DFT results

KMgF3(110)/BaSrTi2O6(100) [perovskite (110)] heterostructure, fit 2 / r2SCAN+rVV10 with HSE06 band edges / VBO (KMgF3 relative to BaSrTi2O6): -3.28 eV / CBO (KMgF3 relative to BaSrTi2O6): 3.21 eV
Ta2AlC(0001)/AlGaN2(010) [wurtzite (10-10)] Schottky contact / r2SCAN+rVV10 with HSE06 band edges (remark: this method failed a lab check: a barrier's change between two metals on one substrate) / electron barrier height: 1.92 eV / hole barrier height: 2.47 eV
TaSi2(0001)/hexagonal BN(0001) Schottky contact / r2SCAN+rVV10 with HSE06 band edges (remark: this method failed a lab check: a barrier's change between two metals on one substrate) / electron barrier height: 2.53 eV / hole barrier height: 2.98 eV
Immm CsS(011) on Pnma CaSnO3(001) / r2SCAN+rVV10 / work of interfacial separation: 0.534 J m⁻² / d_min (film–substrate): 2.92 Å / interface dipole: -1.82 eV
Pt(001) in contact with ThO2(110) / r2SCAN+rVV10 with HSE06 band edges / electron barrier height: 3.54 eV
CoFe3Si8 in #12, partner: SrTiO3(001), face: (0 1 0) / a learned potential, on a structure that it relaxed and DFT didn't / Wad on SrTiO3(001) (MLIP energies and relaxed geometry, no DFT relaxation): 2.02 J m⁻² / ratio of work of adhesion to work of cohesion for the interface with SrTiO3(001) (relaxed and evaluated with a machine-learning interatomic potential, without DFT relaxation): 0.46
BW2 in #140, partner: MgO(001) / r2SCAN / work of adhesion to the (001) face of MgO calculated with the r²SCAN meta-GGA: 0.56 J m⁻²
Ti2AlN(0001) on a ZnSb2O6(101) substrate / r2SCAN+rVV10 / d_min (film–substrate): 1.91 Å / interface dipole: -0.979 eV
KLaO2 in P63/mmc / r2SCAN / V/N: 18.7 A^3/atom; vs lab value: KLaO2 (R-3m): volume 18.49 Å³/atom (diffraction)
LaZn(100) on a SrSnO3(101) substrate, fit 2 / r2SCAN+rVV10 (remark: this method failed a lab check: work of separation) / work of interfacial separation: 2.34 J m⁻²
bilayer AlGeTe / r2SCAN+rVV10 / normal stiffness Kn: 34.8 GPa/nm / shear stiffness: 10.4 GPa/nm / van der Waals gap (nucleus to nucleus): 3.60 Å
I4/mmm In(101) on Pmc21 AlInN2(100) [wurtzite (11-20)], fit 3 / r2SCAN+rVV10 / d_min (film–substrate): 2.21 Å / interface dipole: 0.0786 eV
K on GaP(110) / r2SCAN / specific interfacial energy: 0.0431 J m⁻²
SiC(100) (F-43m)/PbZrO3(001) heterostructure / r2SCAN+rVV10 with HSE06 band edges / VBO (SiC relative to PbZrO3): 2.15 eV / CBO (SiC relative to PbZrO3): 0.839 eV
YScO3(100)/rhombohedral LaAlO3(10-14) heterostructure / r2SCAN+rVV10 with HSE06 band edges / VBO (YScO3 relative to LaAlO3): -0.120 eV / CBO (YScO3 relative to LaAlO3): 0.939 eV
hexagonal GaN(11-20) on a La2GeI2(0001) substrate / r2SCAN+rVV10 / work of interfacial separation: 0.302 J m⁻² / d_min (film–substrate): 3.20 Å / interface dipole: 0.589 eV
NaF(100) on a SrTiO3(100) substrate / r2SCAN+rVV10 / work of interfacial separation: 0.680 J m⁻² / d_min (film–substrate): 2.12 Å / interface dipole: -1.24 eV
C2/m NbAs2(001) on Fd-3m C(111), fit 4 / r2SCAN+rVV10 / d_min (film–substrate): 2.04 Å
AlCuS7Si2Sr in #144 / HSE06 / calculated E_gap: 2.78 eV
CdI2/MoO3 heterobilayer / r2SCAN+rVV10 (remark: unreliable, as it has next to no gap) / adhesion energy: 7.51 meV/Å^2 / d_int: 3.21 Å / interface dipole: -0.388 eV
Ca2O6PbTi in #146 / r2SCAN / V/N: 13.2 A^3/atom
Ba2Nb5O9(001) on an IrSi(101) substrate, fit 2 / r2SCAN+rVV10 / work of interfacial separation: 1.46 J m⁻² / d_min (film–substrate): 1.82 Å / work function of Ba2Nb5O9 minus that of IrSi: -1.82 eV
MgAl2O4(111) on a ScAlN2(100) [wurtzite (11-20)] substrate / r2SCAN+rVV10 / work of interfacial separation: 2.79 J m⁻² / d_min (film–substrate): 1.76 Å / interface dipole: -1.60 eV
Mo2C(010) on an AlGaN2(010) [wurtzite (10-10)] substrate / r2SCAN+rVV10 (remark: this method failed a lab check: work of separation) / work of interfacial separation: 3.20 J m⁻²
In(101)/ZnAl2O4(111) Schottky contact / r2SCAN+rVV10 with HSE06 band edges (remark: this method failed a lab check: a barrier's change between two metals on one substrate) / electron barrier height: 2.29 eV / hole barrier height: 3.75 eV
Al26O43Ti6 in #148 / r2SCAN / mass per unit volume: 4.19 g cm⁻³ / E_compound − E_competing phases: 45 meV/atom / E_coh per atom: 6.38 eV per atom / electronic DOS g(EF): 0.06 per eV per atom
interface of InxGa1−xN (x = 0.3125) with InxAl1−xN (x = 0.0625), coherently strained to (0001)-oriented In0.0625Ga0.9375N / HSE06 with spin–orbit coupling / CBO (In0.0625Al0.9375N relative to In0.3125Ga0.6875N): 1.80 eV / calculated bandgap of In0.3125Ga0.6875N: 1.96 eV / calculated bandgap of In0.0625Al0.9375N: 4.59 eV
interface of AlAs1−xSbx (x = 0.625) with Si0.125Ge0.75Sn0.125, coherently strained to (110)-oriented In0.42Ga0.58As / HSE06 with spin–orbit coupling / VBO (AlAs0.375Sb0.625 relative to Si0.125Ge0.75Sn0.125): -0.581 eV / calculated bandgap of AlAs0.375Sb0.625: 1.12 eV / calculated bandgap of Si0.125Ge0.75Sn0.125: 0.273 eV
BiFeO3(11-20) on a Ba3V2O8(01-12) substrate / r2SCAN+rVV10 / work of interfacial separation: 1.37 J m⁻² / d_min (film–substrate): 2.26 Å / interface dipole: 1.38 eV
CaWO4(001)/cubic C(100) heterostructure / r2SCAN+rVV10 with HSE06 band edges / VBO (CaWO4 relative to C): -3.57 eV / CBO (CaWO4 relative to C): -3.29 eV
MnF2(110) on an AgCd2GaS4(100) substrate / r2SCAN+rVV10 / work of interfacial separation: 0.678 J m⁻² / d_min (film–substrate): 2.30 Å / interface dipole: 0.273 eV
GaF3(01-12) on a CuBS2(101) substrate / r2SCAN+rVV10 / work of interfacial separation: 0.647 J m⁻² / d_min (film–substrate): 1.96 Å / interface dipole: 2.04 eV